DFT results

When TeO2 (P3121) is calculated with HSE06 hybrid DFT, the computed E$_g$ (direct) is 3.85 eV. In experiments on TeO2 (alpha-TeO2 (paratellurite), P41212), the smallest direct gap is 3.79 eV (powder, diffuse reflectance spectroscopy).
We ran HSE06+D3 on LiInS2 (Pmc21) and found that its computed E$_g$ (direct) is 3.18 eV, its mass density is 3.58 g cm⁻³ and its energy relative to competing phases is -40 meV per atom. Measurements on LiInS2 (Pna21) find a band gap of 3.57 eV (298 K). Measurements on LiInS2 (orthorhombic, Pna21) find a density of 3.54 g/cm³.
When PbBiO$_2$I (lead bismuth oxyiodide) (Cmcm) is calculated with HSE06 hybrid DFT, the computed E$_g$ (direct) is 3.36 eV.
We ran HSE06 hybrid DFT on NaLaO$_3$H$_2$ (Fmmm) and found that its computed E$_g$ (direct) is 4.61 eV, its mass density is 3.77 g cm⁻³ and its energy relative to competing phases is 104 meV per atom.
We ran HSE06 hybrid DFT on AlZn$_2$CuS$_4$ (Pmn2$_1$) and found that its computed E$_g$ (direct) is 3.22 eV.
When ordered Sn$_{0.5}$Si$_{0.5}$O$_2$ (Cmmm) is calculated with HSE06 hybrid DFT, the computed E$_g$ (direct) is 4.26 eV, the mass density is 5.96 g cm⁻³ and the energy relative to competing phases is 231 meV per atom.
We ran HSE06 hybrid DFT on CsLa5Te8 (C2/m) and found that its computed E$_g$ (direct) is 1.90 eV.
When TlNaS$_2$O$_6$ (R3m) is calculated with HSE06 hybrid DFT, the computed E$_g$ (direct) is 5.79 eV.
We ran HSE06 hybrid DFT on SrHg(SCN)4 (I222) and found that its computed E$_g$ (direct) is 3.31 eV.
We ran HSE06 hybrid DFT on RhK$_3$H$_4$F$_{10}$ (P$\bar{1}$) and found that its computed E$_g$ (direct) is 4.53 eV.
When Na2Sr2O3 (R-3m) is calculated with HSE06 hybrid DFT, the computed E$_g$ (direct) is 4.60 eV.
We ran HSE06 hybrid DFT on ZnThAsN (P4/nmm) and found that its computed E$_g$ (direct) is 1.10 eV and its mass density is 8.47 g cm⁻³.